We ran PBEsol on hafnium titanium boride (HfTiB2) [P4/mmm, no. 123] and found that its elastic modulus C13 is 56.27 GPa, its elastic modulus C33 is 421.5 GPa, its elastic modulus C44 is 53.72 GPa, its polarization-averaged intraband plasma energy is 6.917 eV, its Drude plasma frequency for light polarized in the basal plane is 6.882 eV and its Drude plasma energy ħω_p along the c axis is 6.986 eV.
When AlRu intermetallic [P63/mmc, no. 194] is calculated with PBEsol, the elastic modulus C13 is 157.8 GPa, the elastic modulus C33 is 365.3 GPa, the elastic modulus C44 is 122.6 GPa, the polarization-averaged intraband plasma energy is 7.271 eV, the Drude plasma frequency for light polarized in the basal plane is 5.071 eV and the Drude plasma energy ħω_p along the c axis is 10.35 eV.
We ran PBEsol on AlB2-type NbB2 [P6/mmm] and found that its elastic modulus C13 is 193.9 GPa, its elastic modulus C33 is 469.8 GPa, its elastic modulus C44 is 235.3 GPa, its VRH Poisson's ratio is 0.210, its longitudinal sound velocity v_l (polycrystalline) is 9.223 km/s and its transverse elastic wave velocity in the polycrystal is 5.585 km/s.
When Lu [P63/mmc] is calculated with PBEsol, the elastic modulus C13 is 23.47 GPa, the elastic modulus C33 is 100.1 GPa, the elastic modulus C44 is 34.34 GPa, the VRH Poisson's ratio is 0.215, the longitudinal sound velocity v_l (polycrystalline) is 3.043 km/s and the transverse elastic wave velocity in the polycrystal is 1.834 km/s. Measurements on Lu (P63/mmc) find a C13 of 27.8 GPa (hcp, single crystal, 198 K), a C33 of 80.86 GPa (hcp, single crystal, 300 K), a C44 of 26.79 GPa (hcp, single crystal, 300 K, adiabatic), a Poisson's ratio of 0.261 (hcp), a longitudinal speed of sound of 2.765 km/s (293 K) and a transverse speed of sound of 1.574 km/s (293 K).
We ran PBEsol on hafnium zirconium vanadium nitride (HfZrV2N4) [P4/mmm, no. 123] and found that its elastic modulus C13 is 88.10 GPa, its elastic modulus C33 is 573.3 GPa, its elastic modulus C44 is 123.3 GPa, its highest spin moment of any atom is 0.726 μB, its VRH Poisson's ratio is 0.242 and its longitudinal sound velocity v_l (polycrystalline) is 7.383 km/s.
We ran r2SCAN on TaRhAl2 intermetallic [P4/mmm, no. 123] and found that its elastic modulus C13 is 140.2 GPa, its elastic modulus C33 is 241.0 GPa, its elastic modulus C44 is 118.6 GPa, its polarization-averaged intraband plasma energy is 5.362 eV, its Drude plasma frequency for light polarized in the basal plane is 5.853 eV and its Drude plasma energy ħω_p along the c axis is 4.209 eV.
We ran PBEsol on C3 Si2 Ti1 [P3m1, no. 156] and found that its elastic modulus C13 is 92.90 GPa, its elastic modulus C33 is 420.8 GPa, its elastic modulus C44 is 32.94 GPa, its VRH Poisson's ratio is 0.322, its longitudinal sound velocity v_l (polycrystalline) is 9.433 km/s and its transverse elastic wave velocity in the polycrystal is 4.830 km/s.
When PtAu intermetallic [P4/mmm, no. 123] is calculated with PBEsol, the elastic modulus C13 is 202.1 GPa, the elastic modulus C33 is 257.6 GPa, the elastic modulus C44 is 47.53 GPa, the polarization-averaged intraband plasma energy is 7.001 eV, the Drude plasma frequency for light polarized in the basal plane is 7.205 eV and the Drude plasma energy ħω_p along the c axis is 6.573 eV.
When scandium indium nitride (ScInN2) [P-4m2, no. 115] ((001) biaxial strain, ε = +0.5%) is calculated with PBEsol, the elastic modulus C13 is 121.8 GPa, the elastic modulus C33 is 158.8 GPa, the elastic modulus C44 is 61.66 GPa, the E(ε) − E(0) is 0.245 meV/atom, the mean in-plane normal stress in the tension-positive convention is 0.619 GPa and the VRH Poisson's ratio is 0.356.
We ran PBEsol on Ge1 Mg1 N2 [R-3m, no. 166] and found that its elastic modulus C13 is 54.92 GPa, its elastic modulus C33 is 435.6 GPa, its elastic modulus C44 is 131.4 GPa, its VRH Poisson's ratio is 0.194, its longitudinal sound velocity v_l (polycrystalline) is 8.571 km/s and its transverse elastic wave velocity in the polycrystal is 5.279 km/s.
When YTaO4 [I41/amd] is calculated with PBE, the elastic modulus C13 is 80.65 GPa, the elastic modulus C33 is 238.8 GPa, the elastic modulus C44 is 25.37 GPa, the VRH Poisson's ratio is 0.360, the longitudinal sound velocity v_l (polycrystalline) is 5.376 km/s and the transverse elastic wave velocity in the polycrystal is 2.511 km/s.
We ran PBEsol on niobium tantalum nitride (NbTaN2) [P-3m1, no. 164] and found that its elastic modulus C13 is 165.4 GPa, its elastic modulus C33 is 824.6 GPa, its elastic modulus C44 is 285.6 GPa, its polarization-averaged intraband plasma energy is 4.596 eV, its Drude plasma frequency for light polarized in the basal plane is 4.805 eV and its Drude plasma energy ħω_p along the c axis is 4.146 eV.
We ran PBE on GaBP2 [P3m1] and found that its elastic modulus C13 is 35.00 GPa, its elastic modulus C33 is 292.9 GPa, its elastic modulus C44 is 67.07 GPa, its VRH Poisson's ratio is 0.194, its empirically estimated Vickers hardness is 11.98 GPa and its longitudinal sound velocity v_l (polycrystalline) is 7.547 km/s.
When indium gallium phosphide (InGa3P4) [P-4m2, no. 115] is calculated with PBEsol, the elastic modulus C13 is 58.16 GPa, the elastic modulus C33 is 123.9 GPa, the elastic modulus C44 is 58.68 GPa, the VRH Poisson's ratio is 0.256, the empirically estimated Vickers hardness is 6.973 GPa and the longitudinal sound velocity v_l (polycrystalline) is 5.688 km/s.
When TaRhCo2 intermetallic [P4/mmm, no. 123] is calculated with PBEsol, the elastic modulus C13 is 197.8 GPa, the elastic modulus C33 is 415.4 GPa, the elastic modulus C44 is 195.0 GPa, the VRH Poisson's ratio is 0.268, the longitudinal sound velocity v_l (polycrystalline) is 6.010 km/s and the transverse elastic wave velocity in the polycrystal is 3.381 km/s.
We ran PBEsol on Ru3Ni [P-6m2] and found that its elastic modulus C13 is 171.7 GPa, its elastic modulus C33 is 560.1 GPa, its elastic modulus C44 is 128.7 GPa, its VRH Poisson's ratio is 0.276, its longitudinal sound velocity v_l (polycrystalline) is 6.654 km/s and its transverse elastic wave velocity in the polycrystal is 3.699 km/s.
We ran PBEsol on tantalum titanium carbide (TaTiC2) [R-3m, no. 166] and found that its elastic modulus C13 is 171.4 GPa, its elastic modulus C33 is 549.7 GPa, its elastic modulus C44 is 238.1 GPa, its VRH Poisson's ratio is 0.207, its longitudinal sound velocity v_l (polycrystalline) is 7.699 km/s and its transverse elastic wave velocity in the polycrystal is 4.679 km/s.
When YAg2 intermetallic [I4/mmm, no. 139] is calculated with PBEsol, the elastic modulus C13 is 68.79 GPa, the elastic modulus C33 is 150.7 GPa, the elastic modulus C44 is 36.84 GPa and the VRH Poisson's ratio is 0.332.
We ran PBEsol on tetragonal rutile SnO2 ((001) biaxial strain, ε = -1.6%) and found that its elastic modulus C13 is 160.8 GPa, its elastic modulus C33 is 404.0 GPa, its elastic modulus C44 is 95.29 GPa, its E(ε) − E(0) is 6.055 meV/atom, its mean in-plane normal stress in the tension-positive convention is -4.841 GPa and its VRH Poisson's ratio is 0.319. In the lab, unstrained SnO2 (P42/mnm) shows a C13 of 155.5 GPa (single crystal), a C44 of 103.1 GPa (single crystal, 300 K) and a Poisson's ratio of 0.291 (polycrystal, 293 K). In the lab, unstrained SnO2 (cassiterite (rutile structure), P42/mnm) shows a C33 of 449.6 GPa (298 K).
We ran PBEsol on TiTaAl2 [I4/mmm] and found that its elastic modulus C13 is 106.3 GPa, its elastic modulus C33 is 210.8 GPa, its elastic modulus C44 is 127.1 GPa, its polarization-averaged intraband plasma energy is 4.987 eV, its Drude plasma frequency for light polarized in the basal plane is 4.906 eV and its Drude plasma energy ħω_p along the c axis is 5.145 eV.
When Ag1 N1 O3 [R-3c, no. 167] is calculated with PBEsol, the elastic modulus C13 is 39.33 GPa, the elastic modulus C33 is 44.64 GPa, the elastic modulus C44 is 11.21 GPa, the VRH Poisson's ratio is 0.401, the longitudinal sound velocity v_l (polycrystalline) is 3.672 km/s and the transverse elastic wave velocity in the polycrystal is 1.496 km/s.
When Al3Ag intermetallic [P4/mmm, no. 123] is calculated with PBEsol, the elastic modulus C13 is 54.81 GPa, the elastic modulus C33 is 169.4 GPa, the elastic modulus C44 is 40.27 GPa, the polarization-averaged intraband plasma energy is 9.360 eV, the Drude plasma frequency for light polarized in the basal plane is 10.01 eV and the Drude plasma energy ħω_p along the c axis is 7.899 eV.
When HfMoN [P3m1] is calculated with r2SCAN, the elastic modulus C13 is 150.3 GPa, the elastic modulus C33 is 446.1 GPa, the elastic modulus C44 is 103.1 GPa, the polarization-averaged intraband plasma energy is 4.600 eV, the Drude plasma frequency for light polarized in the basal plane is 4.483 eV and the Drude plasma energy ħω_p along the c axis is 4.826 eV.
When magnesium zinc selenide (MgZnSe2) [P3m1, no. 156] ((0001) biaxial strain, ε = -1%) is calculated with PBEsol, the elastic modulus C13 is 39.02 GPa, the elastic modulus C33 is 102.7 GPa, the elastic modulus C44 is 14.40 GPa, the E(ε) − E(0) is 1.817 meV/atom, the VRH Poisson's ratio is 0.353 and the longitudinal sound velocity v_l (polycrystalline) is 4.399 km/s.